Computed values

Calculations on ordered AlP0.5Sb0.5 in R3m, rhombohedral ((0001) in-plane biaxial strain of +0.8%) with PET-MAD-S 1.6 (machine-learned potential) (remark: without LO-TO splitting) yield a highest optical phonon frequency at Γ of 405 cm⁻¹.
Calculations on a sheet of SnCuO2 with r2SCAN (remark: without LO-TO splitting) yield a highest optical phonon frequency at Γ of 582 cm⁻¹.
With PET-MAD-S 1.6 (machine-learned potential), we obtain for InN in F-43m (-2.4% biaxial strain in the (001) plane, other dimensions held) (remark: without LO-TO splitting) a highest optical phonon frequency at Γ of 505 cm⁻¹. In the lab, InN (F-43m) shows a highest zone-centre phonon of 457 cm⁻¹ (film, Raman scattering).
With PBE+SOC, we obtain for B1 rubidium fluoride (remark: without LO-TO splitting) a highest optical phonon frequency at Γ of 142 cm⁻¹. As measured, it has a highest zone-centre phonon of 156 cm⁻¹ (far-infrared reflection).
Calculations on AgThCuS3 (silver thorium copper sulfide) in Cmcm, orthorhombic with r2SCAN (remark: without LO-TO splitting) yield a highest optical phonon frequency at Γ of 302 cm⁻¹.
Calculations on rocksalt yttrium monotelluride with PET-MAD-S 1.6 (machine-learned potential) (remark: without LO-TO splitting) yield a highest optical phonon frequency at Γ of 169 cm⁻¹.
With LDA, we obtain for rock-salt ZrN in Fm-3m (remark: without LO-TO splitting) a highest optical phonon frequency at Γ of 514 cm⁻¹.
Calculations on Ba2Mn2Sb3Bi in I4mm, tetragonal with PET-OMat-S (machine-learned potential) (remark: without LO-TO splitting) yield a highest optical phonon frequency at Γ of 187 cm⁻¹.
Calculations on NaLaZr2O6 (sodium lanthanum zirconium oxide) in P4/mmm, tetragonal with PBE (remark: without LO-TO splitting) yield a highest optical phonon frequency at Γ of 742 cm⁻¹.
Calculations on YScN2 (yttrium scandium nitride) in P4/mmm, tetragonal (+5.4% [001]/[110] shear strain) with PBE (remark: without LO-TO splitting) yield a highest optical phonon frequency at Γ of 513 cm⁻¹.
Calculations on MnFe2CoNi8 intermetallic in Pmmm, orthorhombic with MACE-MPA-0 (machine-learned potential) (remark: without LO-TO splitting) yield a highest optical phonon frequency at Γ of 265 cm⁻¹.
With PBE, we obtain for NiAs-type titanium monoarsenide (remark: without LO-TO splitting) a highest optical phonon frequency at Γ of 271 cm⁻¹.
With GFN1-xTB (tight binding), we obtain for Ge11Sn in P3m1 (remark: without LO-TO splitting) a highest optical phonon frequency at Γ of 247 cm⁻¹.
Calculations on IrCo3Si4 (iridium cobalt silicide) in R3, rhombohedral with PBE (remark: without LO-TO splitting) yield a highest optical phonon frequency at Γ of 421 cm⁻¹.
With PET-OMat-S (machine-learned potential), we obtain for AgMnAs (silver manganese arsenide) in P4/nmm, tetragonal (remark: without LO-TO splitting) a highest optical phonon frequency at Γ of 188 cm⁻¹.
Calculations on V2ReRu intermetallic in Fm-3m, cubic (in the Ta2ReRu lattice) with PET-OMat-S (machine-learned potential) (remark: without LO-TO splitting) yield a highest optical phonon frequency at Γ of 174 cm⁻¹.
With PBE, we obtain for delta-titanium dihydride ((110) in-plane biaxial strain of -0.75%) (remark: without LO-TO splitting) a highest optical phonon frequency at Γ of 1308 cm⁻¹.
With LDA, we obtain for TiS2 (titanium(IV) sulfide) in P-3m1, trigonal (remark: without LO-TO splitting) a highest optical phonon frequency at Γ of 389 cm⁻¹.
Calculations on Co4Ag intermetallic in C2, monoclinic with PET-OMat-S (machine-learned potential) (remark: without LO-TO splitting) yield a highest optical phonon frequency at Γ of 275 cm⁻¹.
With PBE+D3(BJ), we obtain for HgZnSe2 in P3m1 (remark: without LO-TO splitting) a highest optical phonon frequency at Γ of 210 cm⁻¹.
With SevenNet-0 (machine-learned potential), we obtain for In2Cd3SnO8 (indium cadmium tin oxide) in Cm, monoclinic (remark: without LO-TO splitting) a highest optical phonon frequency at Γ of 626 cm⁻¹.
With PET-MAD-S 1.6+D3(BJ) (machine-learned potential), we obtain for ordered Mg0.4Zn0.6S0.8Se0.2 in R3m, rhombohedral (remark: without LO-TO splitting) a highest optical phonon frequency at Γ of 413 cm⁻¹.
With PET-MAD-S 1.6+D3(BJ) (machine-learned potential), we obtain for ordered CdS0.5Se0.5 in P-4m2, tetragonal (remark: without LO-TO splitting) a highest optical phonon frequency at Γ of 256 cm⁻¹.
With PBE, we obtain for Ga3NSb2 in Imm2, orthorhombic (remark: without LO-TO splitting) a highest optical phonon frequency at Γ of 548 cm⁻¹.